DFT results

Q: What does HSE06 give for B6O [R-3m]?
A: The calculated E_gap is 2.82 eV.

Q: What does HSE06 give for Cd4ZnS5 [R3m, rhombohedral]?
A: The calculated E_gap is 2.23 eV.

Task: estimate the HSE06 result for weberite-type Sm3NbO7 [Cmcm, orthorhombic] (remark: 4f levels left out).
Answer: calculated E_gap 4.27 eV

Q: What does HSE06 give for CuInTeS [Cc, monoclinic]?
A: The calculated E_gap is 1.08 eV.

Measurements on MgAl2S4 (Pnma) find a band gap of 4.33 eV (single crystal, 13 K, optical absorption).
Task: estimate the HSE06 result for magnesium thioaluminate [P-3m1, trigonal].
Answer: calculated E_gap 2.99 eV

Task: estimate the r2SCAN+rVV10 result for thallium cadmium triiodide [Pnma, orthorhombic].
Answer: calculated E_gap 2.42 eV

Q: What does HSE06 give for NaPd3S4 [Pm-3n, cubic]?
A: The calculated E_gap is 0.00 eV.

Task: estimate the r2SCAN result for Li4C3 [C2/m, monoclinic].
Answer: calculated E_gap 1.26 eV